Simulation summary

[DFT (PBEsol)] Ga2AlP2As (space group P-3m1, no. 164): lattice constant a = 3.601 Å, lattice constant c = 9.111 Å, density = 4.922 g/cm³, mean distance to the nearest neighbour = 2.547 Å, shortest distance from Ga to its first shell of neighbours = 2.518 Å, longest distance from Ga to its first shell of neighbours = 2.675 Å
[DFT (r2SCAN)] AlBN2 (space group R3m, no. 160), +0.8% uniaxial deformation along [0001]: lattice constant a = 2.849 Å, lattice constant c = 14.08 Å, density = 3.312 g/cm³, mean distance to the nearest neighbour = 1.647 Å, shortest distance from Al to its first shell of neighbours = 1.803 Å, longest distance from Al to its first shell of neighbours = 1.885 Å
[DFT (r2SCAN)] Cu2ZnGeTe3S (space group Cm), +1.2% uniaxial strain along [010]: lattice constant a = 8.230 Å, lattice constant b = 8.402 Å, lattice constant c = 7.055 Å, density = 5.662 g/cm³, mean distance to the nearest neighbour = 2.408 Å, shortest distance from S to its first shell of neighbours = 2.275 Å
[DFT (r2SCAN)] Co2AlGe2 (space group P-3m1), +2% biaxial strain in the (0001) plane: lattice constant a = 4.103 Å, lattice constant c = 4.672 Å, density = 7.072 g/cm³, mean distance to the nearest neighbour = 2.357 Å, shortest distance from Ge to its first shell of neighbours = 2.328 Å, longest distance from Ge to its first shell of neighbours = 2.865 Å
[DFT (r2SCAN)] NaLuS2 (space group R-3m, no. 166), (0001) in-plane biaxial strain of -3%: lattice constant a = 3.769 Å, lattice constant c = 20.20 Å, density = 5.254 g/cm³, mean distance to the nearest neighbour = 2.706 Å, shortest distance from S to its first shell of neighbours = 2.657 Å, longest distance from S to its first shell of neighbours = 2.851 Å [experimental value: unstrained NaLuS2 (R-3m): a = 3.891 Å (X-ray diffraction)]
[hybrid DFT (HSE06)] AcLuSe3 (space group Cmcm, no. 63): lattice constant a = 4.159 Å, lattice constant b = 13.29 Å, lattice constant c = 10.13 Å, density = 7.575 g/cm³, mean distance to the nearest neighbour = 2.846 Å
[DFT (PBEsol)] TmBi2O4Br (space group P4/mmm, no. 123), (001) in-plane biaxial strain of -1.5%: lattice constant a = 3.788 Å, lattice constant c = 9.219 Å, density = 9.176 g/cm³, mean distance to the nearest neighbour = 2.377 Å, shortest distance from O to its first shell of neighbours = 2.214 Å, longest distance from O to its first shell of neighbours = 2.337 Å [experimental value: unstrained TmBi2O4Br (P4/mmm): a = 3.853, c = 9.137 Å (powder X-ray diffraction)]
[DFT (r2SCAN)] CsPbBr3 (space group I4/mcm, no. 140), (110) in-plane biaxial strain of -0.8%: lattice constant a = 8.209 Å, lattice constant c = 11.96 Å, density = 4.780 g/cm³, mean distance to the nearest neighbour = 3.129 Å, shortest distance from Pb to its first shell of neighbours = 2.977 Å, longest distance from Pb to its first shell of neighbours = 3.002 Å [experimental value: unstrained CsPbBr3 (orthorhombic, Pnma): density 4.87 g/cm³ (300 K)]
[DFT (r2SCAN)] TaRh2 (space group Cmmm, no. 65), (001) in-plane biaxial strain of -1.6%: lattice constant a = 3.849 Å, lattice constant b = 11.80 Å, lattice constant c = 3.868 Å, density = 14.62 g/cm³, mean distance to the nearest neighbour = 2.680 Å, shortest distance from Ta to its first shell of neighbours = 2.652 Å
[DFT (r2SCAN)] ZrGaAl2 (space group I4/mmm, no. 139), under an applied pressure of 10 GPa: lattice constant a = 3.819 Å, lattice constant c = 8.861 Å, density = 5.524 g/cm³, mean distance to the nearest neighbour = 2.700 Å, shortest distance from Ga to its first shell of neighbours = 2.700 Å, longest distance from Ga to its first shell of neighbours = 2.925 Å
[r²SCAN+rVV10] B4P3N (space group Imm2), +3% biaxial strain in the (010) plane: lattice constant a = 6.273 Å, lattice constant b = 7.389 Å, lattice constant c = 5.392 Å, density = 1.996 g/cm³, mean distance to the nearest neighbour = 1.681 Å, shortest distance from B to its first shell of neighbours = 1.503 Å
[DFT (r2SCAN)] CdZn3Se3Te (space group R3m): lattice constant a = 4.164 Å, lattice constant c = 40.96 Å, density = 5.451 g/cm³, mean distance to the nearest neighbour = 2.488 Å
[DFT (r2SCAN)] SiGe (space group P4_322, no. 95), +1.2% uniaxial deformation along [001]: lattice constant a = 5.530 Å, lattice constant c = 5.613 Å, density = 3.897 g/cm³, mean distance to the nearest neighbour = 2.389 Å, shortest distance from Ge to its first shell of neighbours = 2.406 Å, longest distance from Ge to its first shell of neighbours = 2.443 Å
[DFT (r2SCAN)] Zr2Se (space group Cmcm, no. 63): lattice constant a = 3.508 Å, lattice constant b = 6.084 Å, lattice constant c = 12.33 Å, density = 6.595 g/cm³, mean distance to the nearest neighbour = 2.774 Å, mean distance from Se to its 6 nearest neighbours = 2.774 Å
[DFT (r2SCAN)] V3Mo2 (space group R-3m, no. 166), under an applied pressure of 12 GPa: lattice constant a = 4.177 Å, lattice constant c = 13.35 Å, density = 8.513 g/cm³, mean distance to the nearest neighbour = 2.558 Å, shortest distance from V to its first shell of neighbours = 2.553 Å, longest distance from V to its first shell of neighbours = 3.001 Å
[DFT (r2SCAN)] Ga6N4PAs (space group P3m1): lattice constant a = 3.418 Å, lattice constant c = 17.02 Å, density = 5.597 g/cm³, mean distance to the nearest neighbour = 2.032 Å